Calculated properties

Calculations on monoclinic Tl3GdI6 (No. 14) with DFT (r2SCAN) yield a mean atomic volume of 43.9 Å³/atom. In experiments on Mg4Ir7As6 (Im-3m), the volume is 15.53 Å³/atom (diffraction). With DFT (r2SCAN), we obtain for cubic Mg4Ir7As6 (No. 229) a mean atomic volume of 15.7 Å³/atom. Calculations on monoclinic Ta2Nb3C4F (No. 8) (non-spin-polarized) with DFT (r2SCAN) yield a mean atomic volume of 11.7 Å³/atom. Calculations on half-Heusler MnIrSb with DFT (r2SCAN) yield a mean atomic volume of 19.1 Å³/atom. Experiment gives Zn3(AsO4)2 (P21/c) a volume of 13.25 Å³/atom (diffraction). Calculations on monoclinic Zn3(AsO4)2 (No. 14) with DFT (r2SCAN) yield a mean atomic volume of 13.2 Å³/atom. With r2SCAN+rVV10, we obtain for tetragonal Ba2Ca2Zn (No. 139) a mean atomic volume of 42.9 Å³/atom. Calculations on ThRu3Si2 (P6/mmm) with DFT (r2SCAN) yield a mean atomic volume of 16.4 Å³/atom. Experiment gives CaTiO3 (Pnma) a volume of 11.18 Å³/atom (298 K, diffraction). With DFT (r2SCAN), we obtain for cubic CaTiO3 (No. 221) a mean atomic volume of 11.4 Å³/atom. In experiments on PdBi2 (C2/m), the volume is 24.95 Å³/atom (diffraction). Calculations on monoclinic PdBi2 with r2SCAN+rVV10 yield a mean atomic volume of 25.1 Å³/atom. Calculations on monoclinic Ti4InN (No. 12) with DFT (r2SCAN) yield a mean atomic volume of 15.4 Å³/atom. With DFT (r2SCAN), we obtain for NaCu3Sb2 (P-3m1) a mean atomic volume of 20.4 Å³/atom. With DFT (r2SCAN), we obtain for Ti18BC15 (C2/m) a mean atomic volume of 10.9 Å³/atom. With DFT (r2SCAN), we obtain for orthorhombic Ca5Ni17Ge8 (No. 38) a mean atomic volume of 14.8 Å³/atom. Calculations on orthorhombic Mg7CrMo16O32 (No. 23) with r2SCAN+U yield a mean atomic volume of 12.2 Å³/atom. Calculations on tetragonal WCd7Zn8Sn16Sb32 (No. 81) with r2SCAN+rVV10 yield a mean atomic volume of 32.6 Å³/atom. Calculations on LiTmSiO4 (Pnma) with hybrid DFT (HSE06) yield a mean atomic volume of 11.7 Å³/atom.